Simulation summary

KYIn2I2Cl4 (space group P1, triclinic)
functional: hybrid DFT (HSE06)
E_f: -1.61 eV/atom

potassium lithium vanadium oxide (KLi2VO4) (space group I-42m, tetragonal)
functional: DFT (r2SCAN)
volume: 12.4 Å³/atom

Mo2WAl9 intermetallic (space group Fmmm, orthorhombic)
functional: SCAN
near-Fermi-level density of states (DOS, window half-width ≈ 0.4 eV): 0.398 states/eV per atom

manganese iron silicide (MnFeSi8) (space group Cmmm, orthorhombic)
functional: DFT (PBEsol)
remark: without LO-TO splitting
highest Γ-point phonon frequency: 446 cm⁻¹

Sc2Zr2Au (space group I4/mmm)
functional: DFT (PBEsol)
c-axis resistivity scaling figure of merit (ρ_0λ): 11.98 10⁻¹⁶ Ω m²

Zn2GaAl (space group C2/m)
functional: hybrid DFT (HSE06)
volume: 16.2 Å³/atom

Mg3ZnGa2Al3 intermetallic (space group P-62m, hexagonal)
functional: hybrid DFT (HSE06)
theoretical band gap E_g: 0.00 eV

W3Cr intermetallic (space group Fm-3m, cubic)
functional: hybrid DFT (HSE06)
E_f: 0.32 eV/atom

lead bismuth niobium oxide (Pb2BiNbO6) (space group P4/mmm, tetragonal)
functional: DFT (PBEsol)
volume: 15.0 Å³/atom

ScSiSe3 (space group R-3, rhombohedral)
functional: HSE06+D3(BJ)
theoretical band gap E_g: 1.95 eV

CaO (space group P63mc)
functional: DFT (PBEsol)
ε(0): 7.1
lab value: CaO (NaCl type, Fm-3m): static permittivity 11.8

NaAlSe2 (space group R3m)
functional: DFT (PBEsol)
volume: 21.0 Å³/atom
lab value: NaAlSe2 (C2/c): volume 24.88 Å³/atom (diffraction)

GeMoO4 (space group I4_1md, tetragonal)
functional: DFT (PBEsol)
theoretical band gap E_g: 0.00 eV

ZrIn2Al intermetallic (space group I-4m2, tetragonal)
functional: SevenNet-0 (machine-learned potential)
elastic tensor component C11: 96.52 GPa
elastic tensor component C12: 99.70 GPa
elastic tensor component C13: 54.20 GPa
elastic tensor component C33: 122.7 GPa
elastic tensor component C44: 17.34 GPa

Na4In2PSb (space group Amm2, orthorhombic)
functional: DFT (PBEsol)
remark: without LO-TO splitting
highest Γ-point phonon frequency: 211 cm⁻¹

BaCaAsF (space group P4/nmm, tetragonal)
functional: hybrid DFT (HSE06)
lowest q = 0 optical phonon frequency ν_opt (minus sign if imaginary): 35.55 cm⁻¹

PdPt5 intermetallic (space group C2/m, monoclinic)
functional: PET-MAD-S 1.6 (machine-learned potential)
remark: without LO-TO splitting
highest Γ-point phonon frequency: 190 cm⁻¹

ZrMoRu (space group I4mm)
functional: DFT (r2SCAN)
intrinsic resistivity at 300 K: 30.6 μΩ-cm

W3MoRu2 (space group Cmmm)
functional: r²SCAN+SOC
near-Fermi-level density of states (DOS, window half-width ≈ 0.2 eV): 0.764 states/eV per atom

bismuth aluminum selenide (BiAlSe3) (space group R3m, rhombohedral)
functional: MACE-MPA-0+D3(BJ) (machine-learned potential)
volume: 24.4 Å³/atom

KMgSbCl6 (space group P312, trigonal)
functional: DFT (r2SCAN)
ε(0): 9.4

calcium manganese oxide (Ca3Mn2O5) (space group Immm, orthorhombic)
functional: r²SCAN+rVV10
near-Fermi-level density of states (DOS, window half-width ≈ 0.2 eV): 0.131 states/eV per atom
spin polarisation near the Fermi level: 2.11 %
largest on-site spin moment: 3.070 μB

cerium iridium silicide (CeIrSi3) (space group I4mm, tetragonal)
functional: LDA (VWN)
remark: doubtful
total magnetic moment per atom: 0.03 μ_B/atom

NaYSSe (space group R3m, rhombohedral)
functional: DFT (PBEsol)
ε(0): 13.7

Al2TaC3 (space group P-3m1), +2% biaxial strain in the (10-10) plane, other dimensions held
functional: hybrid DFT (HSE06)
remark: without LO-TO splitting
highest Γ-point phonon frequency: 682 cm⁻¹

Zn4SeSPo2 (space group I-4, tetragonal), uniaxially strained by +3% along [110]
functional: PET-MAD-S 1.6 (machine-learned potential)
volume: 26.1 Å³/atom

TaW4 intermetallic (space group R-3m, rhombohedral), (11-20) plane strained biaxially by +1%
functional: OFR2
near-Fermi-level density of states (DOS, window half-width ≈ 0.2 eV): 0.382 states/eV per atom
energy relative to the unstrained structure: 4.290 meV per atom
mean in-plane normal stress in the tension-positive convention: 4.582 GPa

In2Ga2P3Sb (space group R3m, rhombohedral)
functional: hybrid DFT (HSE06)
remark: doubtful
theoretical band gap E_g: 0.28 eV

AuMg3Zn2 intermetallic (space group Amm2, orthorhombic)
functional: DFT (LDA)
bulk modulus B_0: 83 GPa

In6AsP3Sb2 (space group P1)
functional: PBEsol+D3
remark: doubtful: it includes the strain energy of another functional's geometry
E_f: -0.14 eV/atom

elemental silicon (Si) (space group Ia-3, cubic)
functional: SG4
lowest q = 0 optical phonon frequency ν_opt (minus sign if imaginary): 132.6 cm⁻¹

Au2Ga2Se3Te (space group C2, monoclinic)
functional: DFT (r2SCAN)
theoretical band gap E_g: 0.50 eV